{"formula": "lanthanum nickel dicarbide", "sg": "Amm2", "xc": "LDA", "formation energy [eV per atom]": -0.30}
{"formula": "tetragonal bismuth(III) oxybromide", "sg": "P4/nmm", "case": "r2SCAN+rVV10 optimized structure", "xc": "LC-ωPBE", "calculated bandgap [eV]": 7.66, "observed": "band gap = 2.75 eV (indirect)"}
{"formula": "stannite copper zinc tin selenide", "xc": "r²SCAN", "formation energy [eV per atom]": -0.47, "observed": "Cu2ZnSnSe4 (I-4): formation enthalpy = -391.91 kJ/mol, or -0.50773 eV/atom (298 K, calorimetry from elements)"}
{"formula": "orthorhombic elemental iodine", "sg": "Cmce", "case": "r2SCAN+rVV10 optimized structure", "xc": "G0W0 from r²SCAN", "calculated direct band gap [eV]": 2.31, "observed": "band gap = 1.3 eV"}
{"formula": "half-Heusler zirconium nickel stannide", "case": "at the r2SCAN geometry", "xc": "an optimally tuned hybrid with spin-orbit coupling", "calculated direct band gap [eV]": 0.99, "observed": "smallest direct gap = 1.0 eV (half-Heusler, single crystal, optical reflectivity with Kramers-Kronig analysis)"}
{"formula": "rubidium terbium selenide RbTbSe2", "sg": "R-3m", "xc": "vdW-DF3-opt2", "remark": "4f levels left out", "calculated bandgap [eV]": 1.77}
{"formula": "NdFeO3", "sg": "Pnma", "xc": "LAK", "formation energy [eV per atom]": -2.82, "observed": "formation enthalpy = -1358 kJ/mol (298.15 K, solid-state electrochemical cells and DSC)"}
{"formula": "cerium tetraboride", "sg": "P4/mbm", "xc": "MS2", "Ce spin moment [μ_B]": 0.61}